DFT results

crystal  space group  case  functional  result  experiment
monoclinic Ag₂In₂Se₃Te  C2, No. 5  -  HSE06  unit-cell edge length a 13.57 Å; lattice constant b 6.229 Å; c 6.294 Å; density 5.662 g/cm³; mean nearest-neighbour (NN) spacing 2.649 Å; conventional unit cell angle β 116.8 °  -
rhombohedral CuGePTe  R3m, No. 160  -  LDA  formation energy per atom 0.0 eV atom⁻¹  -
tetragonal magnesium tantalate  P4₂/mnm, No. 136  -  PBEsol  lowest Γ-point phonon frequency excluding acoustic modes (imaginary reported as negative) 31.54 1/cm; average high-frequency dielectric constant 5.137; polarization-averaged long-wavelength refractive index 2.266; birefringence (ne − no) 0.100  refractive index 2.07 (in the basal plane, direct focusing in a polarizing microscope)
AlB2PAs2  Imm2  +1% uniaxial strain along [010]  PBEsol  distance from Al to its farthest first-shell neighbor 2.447 Å; average transverse strain -0.204 %  -